crystal & symmetry & case & experiment & method & remark & V/N [A^3/atom] \\
\hline
Ga3AlSeTe5 & Cm & - & - & PET-OMat-S (machine-learned potential) & - & 32.3 \\
YAl & Cmcm & - & - & HSE03 & doubtful: it relaxed to a cell whose proportions differ from the given one's by over 8% & 25.1 \\
BeZn2S3 & Imm2 & - & - & GGA-PBEsol & - & 17.4 \\
Ag3Cd2BiO6 & C2/m & (010) in-plane biaxial strain of -3% & - & GGA-PBEsol & - & 15.2 \\
ScAlTa2O8 & Imm2 & - & - & HSE & - & 11.1 \\
Ca3GaO & Pm-3m & - & - & TPSS & - & 22.1 \\
IrAgCu2 & P4/mmm & at 2.5 GPa & - & r²SCAN & - & 13.5 \\
Mg2HgZnS4 & P3m1 & at 1 GPa & - & GGA-PBEsol & - & 22.0 \\
KLi2P & R3m & - & - & HSE & - & 23.5 \\
InSbTe2Se & P21/m & - & - & SCAN+rVV10 & - & 33.8 \\
Nb2Sn & Cmmm & - & - & HSE & - & 18.8 \\
TlAsF4 & C2 & - & - & GGA-PBEsol & - & 18.9 \\
Ba2TiSnO6 & Fm-3m & - & - & rigid-ion Morse (force field) & - & 13.4 \\
Hf3Rh2Cu & P4/mmm & - & - & GGA-PBEsol & - & 16.7 \\
lithium hexafluorostannate (Li2SnF6) & P-31m & - & - & SevenNet-l3i5 (machine-learned potential) & - & 11.4 \\
La2FeAlO6 & I4/m & - & - & r²SCAN & not the ground state & 11.5 \\
KBiSeTe & R3m & - & - & r²SCAN & - & 33.8 \\
TaAu & P4/nmm & - & - & BLYP & doubtful: it relaxed to a cell whose proportions differ from the given one's by over 8% & 18.9 \\
Ba2HfTiRh2As4 & C222 & - & - & r²SCAN & - & 22.9 \\
dizirconium carbide (Zr2C) & P-3m1 & - & - & r²SCAN & - & 17.5 \\
gallium niobate (GaNbO4) & I-4 & +2% uniaxial strain parallel to [110] & unstrained GaNbO4 (C2): volume 12.59 Å³/atom (diffraction) & LDA & - & 24.9 \\
Tl2In3Cl2Br3 & Cm & - & - & GGA-PBEsol & - & 33.2 \\
K5PS & P4/mmm & - & - & PET-OMat-S (machine-learned potential) & - & 33.2 \\
SrMgAgAl2 & Imm2 & - & - & r²SCAN & - & 23.4 \\